DFT results

| Compound | Functional | V/N [A^3/atom] | expt. |
|---|---|---|---|
| zincblende CdSe | PBE | 29.6 | CdSe (P63mc): volume = 28.05 Å³/atom (diffraction) |